DFT results

A15 SnTa3
functional: MACE-MPA-0 (machine-learned potential)
formation energy: -0.07 eV per atom

Co4Ga3Mn (space group R-3m), aluminum-for-gallium substitution (14-fold site), substitution level 1/12
functional: PBEsol+DMFT
largest lasting moment of a d shell in the paramagnet: 3.358 μB
largest instantaneous moment of a d shell: 3.551 μB

Au2BrI (space group P42cm), sheet, 1 layer
functional: DFT-r2SCAN
mean electron effective mass: 1.34 electron masses

BaBiLi(100) surface (space group P4/nmm), 7.5 Å thick film
functional: DFT-PBEsol
theoretical smallest direct gap: 0.781 eV

AlBiNi2Ti2(110) surface (space group I-42d), 4.1 Å thick film
functional: DFT-PBEsol
surface energy: 1.75 J/m²

rhombohedral lanthanum ferrite
functional: DFT-PBEsol
remark: doubtful
formation energy: -2.51 eV per atom
experiment: LaFeO3 (Pnma): formation enthalpy -1374 kJ/mol (298 K)

GeSi (space group Pmm2), neutral silicon vacancy (site 1 of 5), 64-atom host supercell
functional: DFT-r2SCAN
remark: doubtful: a label or description may not fit the structure that was computed
mean outward shift of the defect site's first shell of neighbours: -0.546 Å

N4Nb2VZr (space group Pmm2), antimony-for-niobium substitution (site 1 of 2), Sb doping level: 25%
functional: DFT-HSE06
density of states within about 0.4 eV of the Fermi level: 0.249 states/eV per atom